First-principles data

- FeV₂O₄ (Fd-3m): r2SCANh (remark: in its own antiferromagnetic order) net magnetization 0.00 μB per atom [experimental value: saturation moment per atom 0.279 μB (spinel, 4.2 K)]
- Li₂EuGeS₄ (I-42m): PBE0 (remark: in its own antiferromagnetic order) net magnetization 0.00 μB per atom
- Cr₅Ge₃ (I4/mcm): r2SCAN+rVV10 (remark: in its own antiferromagnetic order) net magnetization 0.00 μB per atom
- Ni (Fm-3m): DFT (LDA) net magnetization 0.61 μB per atom [experimental value: saturation moment per atom 0.606 μB (at absolute zero)]
- tetragonal Nb₅Ge₃: AM05 net magnetization 0.00 μB per atom
- Pd₂HfIn (Fm-3m): AM05 net magnetization 0.00 μB per atom
- Na2MnGe2Se6 (I4/mcm): HSEsol (remark: in its own antiferromagnetic order) net magnetization 0.00 μB per atom
- Ti5Si3 (P63/mcm): revPBE net magnetization 0.00 μB per atom
- AuBe5-type ZrNi₅ (F-43m): r2SCAN+rVV10 net magnetization 0.26 μB per atom
- W₁₈O₄₉ (P2/m): r2SCAN0 net magnetization 0.01 μB per atom
- Cs2CuCl4 (Pnma): rev-vdW-DF2 (remark: in its own antiferromagnetic order) net magnetization 0.00 μB per atom [experimental value: Cs2CuCl4 (I4/mmm): saturation moment per atom 0.1457 μB (along c, 2 K, magnetometry)]
- C14 Laves phase HfMn₂: DFT-PBE net magnetization 0.39 μB per atom
- cubic NiO: rev-vdW-DF2 (remark: in its own antiferromagnetic order) net magnetization 0.00 μB per atom
- orthorhombic perovskite NaMnF₃: AM05 (remark: in its own antiferromagnetic order) net magnetization 0.00 μB per atom
- filled skutterudite LaFe₄Sb₁₂: DFT-PBE net magnetization 0.06 μB per atom
- ZnMn2O4 (I41/amd): HSE06+D3 (remark: in its own antiferromagnetic order) net magnetization 0.00 μB per atom
- Mn₇SiO₁₂ (I4₁/acd): revPBE+D3 (remark: D3 may have made this false; in its own antiferromagnetic order) net magnetization 0.00 μB per atom
- cubic CoSe₂ (Pa-3): vdW-DF3-opt2 net magnetization 0.03 μB per atom
- B2 CoAl: vdW-DF3-opt2 net magnetization 0.00 μB per atom
- calcite-type CoCO₃: vdW-DF-cx (remark: in its own antiferromagnetic order) net magnetization 0.00 μB per atom
- MgCu2-type GdAl₂: DFT-PBE net magnetization 2.47 μB per atom [experimental value: saturation moment per atom 2.37 μB]
- CoTiO3 (R-3): rev-vdW-DF2 (remark: in its own antiferromagnetic order) net magnetization 0.00 μB per atom
- pyrochlore Yb₂Ti₂O₇: r2SCAN+D4 net magnetization 0.18 μB per atom
- LaNi₁₂B₆ (Cmc2₁): optB86b-vdW net magnetization 0.00 μB per atom